Simulation summary

## Cs3SO4H (P-43m), -1% uniaxial strain along [111]
TASK results
calculated lowest direct band-gap energy E_dir: 5.285 eV

## rhombohedral MgCd3Te4 (R3m)
HSE results
calculated lowest direct band-gap energy E_dir: 1.818 eV

## BaSrAg2O8 (P1), on the lattice of BaSrCu2O8
evGW0@PBEsol results
calculated lowest direct band-gap energy E_dir: 2.147 eV

## CaCu2In2S5 (P1)
HSEsol results
calculated lowest direct band-gap energy E_dir: 1.216 eV

## rhombohedral CdZn3GeO6 (R3m)
evGW0@r2SCAN results
calculated lowest direct band-gap energy E_dir: 1.299 eV

## orthorhombic S (sulfur) (Pnnm), +3% (001) biaxial strain, out-of-plane dimension fixed
HSE06+D3(BJ) results
calculated lowest direct band-gap energy E_dir: 3.508 eV

## VPO5 (P42/mbc), +1% uniaxial strain along [001]
HSE results
calculated lowest direct band-gap energy E_dir: 3.405 eV
hole effective mass mh* harmonically averaged over directions: 4.581 m_0

## Li8SnGeO8 (Amm2)
HSE results
calculated lowest direct band-gap energy E_dir: 5.051 eV
median ħω of optical transitions: 11.61 eV

## monoclinic Hg2Be2S3Te (Cm)
HSE results
calculated lowest direct band-gap energy E_dir: 1.521 eV
median ħω of optical transitions: 6.039 eV

## MgZn3Te4 (P3m1)
HSE06@PBE results
calculated lowest direct band-gap energy E_dir: 2.208 eV
measured: MgZn3Te4 (alloy, F-43m): band gap 2.4 eV (UV-vis-NIR transmittance)

## monoclinic Cu2HgGeSeTe3 (Cm), biaxially strained by -1.2% in the (001) plane
HSE results
remark: doubtful
calculated lowest direct band-gap energy E_dir: 0.400 eV

## rhombohedral Zn3HgS2Se2 (R3m)
evGW0@PBEsol results
calculated lowest direct band-gap energy E_dir: 1.632 eV

## rhombohedral Zn4Hg3Se3Te4 (R3m), biaxially strained by +2% in the (0001) plane
HSE results
calculated lowest direct band-gap energy E_dir: 0.329 eV

## AgCuMgSiSe4 (I-4)
WC results
calculated lowest direct band-gap energy E_dir: 0.628 eV

## C6H2F4 (P21/c), at 2 GPa
HSE06+D3(BJ) results
calculated lowest direct band-gap energy E_dir: 5.310 eV

## monoclinic C3H3BrN2S3 (P2_1/m)
rVV10 results
calculated lowest direct band-gap energy E_dir: 1.465 eV

## HgSnSeTe (P63mc)
rev-vdW-DF2 results
calculated lowest direct band-gap energy E_dir: 0.469 eV

## monoclinic Al3Ga3S6TeSe2 (Cm), biaxially strained by +2% in the (001) plane
HSE results
calculated lowest direct band-gap energy E_dir: 1.690 eV
hole effective mass mh* harmonically averaged over directions: 0.822 m_0
E(ε) − E(0): 4.368 meV atom⁻¹
average in-plane normal stress (+ tensile, − compressive): 1.529 GPa

## MgZn4Se4Te (Imm2), -3.6% biaxial strain in the (001) plane, other dimensions held
mBJ results
calculated lowest direct band-gap energy E_dir: 2.615 eV

## trigonal TiSn2SSe5 (P3m1), using the HfSn2SSe5 cell parameters
HSE results
calculated lowest direct band-gap energy E_dir: 1.228 eV

## trigonal Ga2AlN3 (P3m1), biaxially strained by +2% in the (0001) plane
rVV10 results
calculated lowest direct band-gap energy E_dir: 2.233 eV
measured: Ga2AlN3 (alloy, P63mc): band gap 4.09 eV (film, photoluminescence peak)

## Ge4SeTe3 (Pmc21), +3% biaxial strain in the (001) plane, other dimensions held
evGW0@r2SCAN results
calculated lowest direct band-gap energy E_dir: 0.674 eV

## triclinic C14H30Cl2N4O8 (P1), at 2 GPa
rVV10 results
calculated lowest direct band-gap energy E_dir: 4.534 eV

## AlBAs2 (R3m)
HSE results
calculated lowest direct band-gap energy E_dir: 1.425 eV

## AlO (Imm2), -1% biaxial strain in the (010) plane
TASK results
calculated lowest direct band-gap energy E_dir: 2.893 eV

## rhombohedral NaScSSe (R3m)
HSE results
calculated lowest direct band-gap energy E_dir: 3.240 eV

## tetragonal AgAlGeS4 (I-4)
r²SCAN results
calculated lowest direct band-gap energy E_dir: 2.787 eV

## tetragonal SnGe2SiSe8 (P-4), biaxially strained by +0.5% in the (100) plane
mTASK results
calculated lowest direct band-gap energy E_dir: 2.927 eV

## monoclinic Sc2In2Al3N7 (Cm), -2.4% [010] uniaxial strain, lateral dimensions fixed
HSE results
calculated lowest direct band-gap energy E_dir: 3.491 eV

## trigonal Cd5MgSe4Te2 (P3m1), +1.6% [11-20] uniaxial strain
DFT-LDA results
remark: doubtful: the gap is so narrow that the bands may be crossed or inverted
calculated lowest direct band-gap energy E_dir: 0.044 eV

## orthorhombic Al4InP2Sb3 (Imm2), -0.75% [001] uniaxial strain
GGA-PBEsol results
calculated lowest direct band-gap energy E_dir: 0.734 eV

## orthorhombic C7H13Cl2N (P2_12_12_1), at 0.5 GPa
rVV10 results
remark: doubtful: the cell isn't fully relaxed
calculated lowest direct band-gap energy E_dir: 4.737 eV